Calculated properties

Q: What does r2SCAN give for trigonal Mg$_{2}$CaB$_{14}$C$_{6}$N$_{8}$ [P$\bar{3}$]?
A: The formation energy per atom is -0.7 eV/atom.

Q: What does r2SCAN give for monoclinic Ir$_{2}$ThAs [P2$_{1}$/c]?
A: The total magnetic moment per atom is 0.0 μB/atom.

Task: estimate the r2SCAN+rVV10 result for triclinic Ga$_{4}$Cu$_{3}$Se$_{8}$ [P1].
Answer: shear modulus 25 GPa and tensile modulus 66 GPa

Q: What does a search for surface states (r2SCAN) give for trigonal SrGe$_{4}$O$_{9}$ [P321] (remark: a learned potential puts a cut that couldn't be used 0.25 J/m² lower)?
A: The surface band gap (semilocal DFT) is 2.89 eV.

Q: What does r2SCAN give for tetragonal Hf$_{2}$Sc$_{2}$N [P4/mmm] (remark: the magnetic order is undecided)?
A: The total magnetic moment per atom is 0.0 μB/atom.

Task: estimate the PBEsol result for trigonal HfGe$_{2}$O$_{6}$ [P$\bar{3}$1m].
Answer: shear modulus 125 GPa and tensile modulus 318 GPa

Task: estimate the HSE06 result for Y2BiGaO7 [Imma].
Answer: calculated smallest direct gap 2.35 eV

Task: estimate the HSE06 result for orthorhombic GaZnMg$_{2}$AgTe$_{5}$ [C222$_{1}$].
Answer: calculated E$_{gap}$ 2.1 eV

Task: estimate the HSE06 result for NaSbTe2 [C2/c].
Answer: calculated E$_{gap}$ 0.6 eV
Measurements on NaSbTe2 (alloy, Fm-3m) find a band gap of 0.47 eV.

Task: estimate the r2SCAN+rVV10 result for Cs2TeF6 [Fm-3m].
Answer: bulk modulus 17 GPa

Q: What does r2SCAN give for the (001) surface of triclinic PbBi$_{6}$O$_{20}$P$_{4}$ [P$\bar{1}$] (against: InP) (remark: about 0.9 eV less on a face of like energy)?
A: The ionization energy (IE) calculated with a semilocal XC functional is 6.73 eV and the semi-local DFT electron affinity (EA) is 2.79 eV.

Task: estimate the r2SCAN result for PdPtIn2 [P-3m1].
Answer: formation energy per atom -0.6 eV/atom